Compound & Space group & System & expt. & Method & Remark & Result \\
\hline
hcp Ag & - & - & volume 17.81 Å³/atom (diffraction) & EAM (force field) & - & atomic volume 17 Å3/atom \\
rutile TiO2 & P42/mnm & +3% uniaxial strain along [110] & unstrained TiO2 (P42/mnm): volume 10.41 Å³/atom (diffraction) & Buckingham (force field) & - & atomic volume 10 Å3/atom \\
SnO$_2$ & #154 & - & SnO2 (rutile, P42/mnm): band gap 3.8 eV (powder, UV-vis-NIR diffuse reflectance) & HSE06@PBE & - & calculated band gap E$_g$ 3.3 eV \\
orthorhombic FeSe$_2$ & - & - & band gap 0.9 eV & HSEsol & doubtful: the k-points may have missed a band edge, or a crossing of bands & calculated band gap E$_g$ 1.5 eV \\
Co$_2$PtNi & #160 & - & - & PBEsol & - & a 2.585 Å; c-axis lattice parameter 24.61 Å; D$_{calc}$ 13.00 g/cc; mean nearest-neighbor separation 2.462 Å \\
NbSe2 & - & sheet, +0.75% biaxial strain in its plane & - & PBE & - & electron work function 5.6 eV \\
Ni$_2$GeSi & #25 & +2% uniaxial strain along [100] & - & r2SCAN & - & atomic volume 12 Å3/atom \\
MgAg$_2$ & #194 & - & - & LAK & doubtful: it includes the strain energy of another functional's geometry & ΔE relative to C2/m 85.86 meV per atom \\
HfTiC$_2$ & #59 & - & - & SevenNet-l3i5 (machine-learned potential) & without LO-TO splitting & maximum zone-center phonon frequency (no LO-TO splitting) 678 cm-1 \\
post-perovskite CaIrO$_3$ & - & -1% biaxial strain in the (001) plane & unstrained CaIrO3 (Cmcm): volume 11.34 Å³/atom (diffraction) & PET-OMat-S (machine-learned potential) & - & atomic volume 11 Å3/atom \\
TiTaN$_2$ & #166 & - & - & MACE-MPA-0 (machine-learned potential) & without LO-TO splitting & maximum zone-center phonon frequency (no LO-TO splitting) 499 cm-1 \\
LiCoFeF$_6$ & #150 & - & - & PBE+U & - & formation energy from the elements -2.7 eV atom⁻¹ \\